First-principles data

Formula; Space group; Case; Functional; Remark; Formation energy [eV atom⁻¹]; expt.
trigonal ordered PbGe0.5Sn0.5; P3m1, no. 156; -; r2SCAN; -; 0.20; -
monoclinic In2ScYN4; Cm, no. 8; -; MACE-MPA-0 (machine-learned potential); -; -0.77; -
tetragonal Ni2FeMn; I4/mmm, no. 139; -; PBE; -; 0.00; -
monoclinic Sn4S4SeTe3; Cm, no. 8; -; SevenNet-0 (machine-learned potential); -; -0.27; -
orthorhombic TaNaO3; Amm2, no. 38; -; r2SCAN; -; -2.91; TaNaO3 (orthorhombic perovskite, Pnma): formation enthalpy = -1378 kJ/mol (powder, 298 K, oxide melt solution calorimetry with thermochemical cycle)
rhombohedral SnCs2Br3Cl3; R3m, no. 160; 1/1 superlattice; r2SCAN; -; -1.67; -
orthorhombic PdPtFe2; Pmmm, no. 47; -; PBEsol; -; -0.14; -
Fe2NiPtB4; Pm; 1 + 1 superlattice; PBE; doubtful: it includes the strain energy of another functional's geometry; -0.18; -
InTe; -; two-dimensional structure; r2SCAN+D3(BJ); -; -0.39; -
tetragonal NiMnIn2; P4/mmm, no. 123; -; PET-OMat-S (machine-learned potential); -; 0.05; -
MnCrRhCo; P4/nmm; 1 + 1 superlattice; PBE; doubtful: it includes the strain energy of another functional's geometry; 0.07; -
In2Ga4AsPSb4; P3m1; 1 + 1 superlattice; PBE; doubtful: it includes the strain energy of another functional's geometry; -0.19; -
tetragonal NaLi2Si; I4/mmm, no. 139; -; r2SCAN; doubtful: it includes the strain energy of another functional's geometry; -0.09; -
orthorhombic WMoGe2Si2; Cmmm, no. 65; 1/1 superlattice; rSCAN; doubtful: it includes the strain energy of another functional's geometry; -0.17; -
monoclinic PdNiPt2Ge2Si2; Pm, no. 6; 1/1 superlattice; PBEsol; -; -0.56; -
tetragonal HfTiCN; P4/mmm, no. 123; -; PBEsol; -; -1.41; -
cubic ScLaO3; -; -; PBE; -; -3.34; -
LiCdB2; P-3m1; 2 + 2 superlattice; PBE; doubtful: it includes the strain energy of another functional's geometry; 0.22; -
trigonal SnTiS4; P3m1, no. 156; -; SevenNet-l3i5+D3(BJ) (machine-learned potential); -; -0.94; -
trigonal NbTaCN; P3m1, no. 156; 2/2 superlattice; PBE; -; -0.72; -
SnPbP2; P2/m; 1 + 1 superlattice; MACE-MPA-0 (machine-learned potential); -; 0.04; -
hexagonal MoTiSi2; P-6m2, no. 187; -; PBE; -; -0.37; -
TiSe2; -; two-dimensional structure; PBE+D3(BJ); -; -1.00; -
monoclinic Mg3CdSe2S2; Pm, no. 6; 2/2 superlattice; PBEsol; -; -1.13; -